PET-OMat-S (machine-learned potential) gives a 2D sheet of tin diselenide (SnSe<sub>2</sub>) (uniaxial ΔL/L<sub>0</sub> = +1.2% along the in-plane direction orthogonal to a shortest lattice vector) a strain-induced change in total energy of 1.005 meV/atom and a σ<sub>2D</sub> (uniaxial, tensile positive) of 0.610 N/m.
r2SCAN meta-GGA gives NaAuO (space group Cmme) an E<sub>f</sub> of -0.83 eV/atom.
In experiments on In0.5Ga0.5N (alloy, wurtzite, P63mc), the band gap is 1.75 eV (film, 295 K, optical absorption). HSE06 hybrid DFT gives InGaN<sub>2</sub> (space group P3m1) a theoretical E<sub>g</sub> of 1.23 eV.
GFN1-xTB (tight binding) gives NbWMo<sub>2</sub>Se<sub>8</sub> (space group P3m1) an average DOS within approximately ±0.4 eV of the Fermi level of 0.286 states/eV per atom.
DFT-LDA gives Al2TeSe (space group P4/mmm) (remark: doubtful) an average DOS within approximately ±0.2 eV of the Fermi level of 0.492 states/eV per atom and a Fermi-surface average of v<sub>F</sub> of 7.601 10⁵ m/s.
DFT (PBEsol) gives MgZnGe2O6 (space group R3) (-2% biaxial strain in the (0001) plane) a theoretical E<sub>g</sub> (direct) of 3.317 eV.
DFT (PBEsol) predicts that GaAl3O6 (space group R-3) (-1.5% uniaxial strain along [0001]) has a unit cell dimension a of 4.859 Å, a lattice constant c of 13.70 Å, a mass per unit volume of 4.388 g/cc, a mean nearest-neighbor separation of 1.861 Å, a shortest O–neighbor distance in the first coordination shell of 1.839 Å and a longest O–X distance (X = first-shell neighbor) of 2.013 Å.
When unstrained SiC (3C, F-43m) is measured, the smallest direct gap is 6.0 eV (298 K). HSE06 hybrid DFT predicts that 3C-silicon carbide (space group F-43m) (+3% (111) biaxial strain, out-of-plane dimension fixed) has a theoretical E<sub>g</sub> (direct) of 5.475 eV.
r2SCAN meta-GGA gives Ga<sub>4</sub>C (space group Pm-3m) a mass per unit volume of 6.054 g/cc, a mean nearest-neighbor separation of 2.331 Å, a unit cell dimension a of 4.305 Å and a smallest separation between any gallium atom and another atom of 2.153 Å.
In the lab, unstrained HfSiO4 (I41/amd) shows a highest zone-centre phonon of 1018 cm⁻¹ (Raman spectroscopy). DFT (PBEsol) gives hafnium silicate (HfSiO<sub>4</sub>) (space group Cmmm) (in the TiSiO<sub>4</sub> lattice) (remark: without LO-TO splitting) a top zone-centre optical mode of 982 1/cm.
Experiment gives unstrained AlP (zincblende, F-43m) a zone-centre TO phonon of 54.5 meV. DFT (PBEsol) gives B3 aluminum phosphide (-1% isotropic strain within the (110) plane) (remark: without LO-TO splitting) a top zone-centre optical mode of 443 1/cm.
MACE-MPA-0 (machine-learned potential) predicts that copper(II) sulfide (CuS) (space group P4<sub>2</sub>/mmc) (+1.5% strain applied along the [110] axis) has a strain-induced change in total energy of 0.256 meV/atom and a uniaxial stress (tension positive) of 0.308 GPa.
DFT (PBEsol) gives Y<sub>2</sub>Sc<sub>2</sub>InN<sub>5</sub> (space group C2/m) a theoretical E<sub>g</sub> of 0.69 eV.
DFT (PBEsol) gives ZrTiN<sub>2</sub> (space group R-3m) (-1% isotropic strain within the (0001) plane) an average DOS within approximately ±0.2 eV of the Fermi level of 0.379 states/eV per atom, a strain-induced change in total energy of 3.213 meV/atom and an average in-plane stress (σ<sub>xx</sub> + σ<sub>yy</sub>)/2 (tensile > 0) of -4.743 GPa.
DFT (PBEsol) gives Mg<sub>2</sub>Zn<sub>3</sub>O<sub>5</sub> (space group R3m) a CBM effective mass of 0.21 m_e.
DFT (PBE) predicts that a 2D sheet of TaWS<sub>2</sub>Se<sub>2</sub> has an electron work function of 5.53 eV.
In the lab, NiPt (P4/mmm) shows a formation enthalpy of -19 kJ/mol (298 K, calorimetry). DFT (PBE) gives NiPt (space group Pm-3m) an E<sub>f</sub> of -0.01 eV/atom.
In the lab, AlSb (F-43m) shows a smallest direct gap of 2.22 eV (single crystal, 300 K, p-type, electroreflectance). r2SCAN meta-GGA predicts that wurtzite aluminum antimonide (in the GaSb lattice) has a theoretical E<sub>g</sub> (direct) of 1.459 eV.
DFT-LDA predicts that Mg<sub>5</sub>HgS<sub>3</sub>Te<sub>3</sub> (space group P3m1) has a theoretical E<sub>g</sub> of 0.42 eV.
vdW-DF-cx predicts that CdSnO<sub>2</sub> (space group P2<sub>1</sub>/m) (at 12 GPa) has a mean atomic volume of 13.2 Å³/atom.
r2SCAN meta-GGA predicts that B2NAs (space group Imm2) (on the lattice of B2NP) has an average DOS within approximately ±0.4 eV of the Fermi level of 0.042 states/eV per atom.
DFT (PBE) gives H<sub>4</sub>CoO<sub>2</sub>BrCl (space group Cm) (AFM, alternating (001) planes) a mean atomic volume of 14.4 Å³/atom.
PBE+D3(BJ) predicts that VMoSSe3 (space group P3m1) has a mass per unit volume of 6.113 g/cc, a mean nearest-neighbor separation of 2.459 Å, a unit cell dimension a of 3.246 Å, a lattice constant c of 12.38 Å and an average distance from the V site to its 6 nearest neighbors of 2.470 Å.
PBE+U predicts that Tl2CrO2F (space group P-3m1) has a largest local magnetic moment (spin contribution) of 3.040 μB.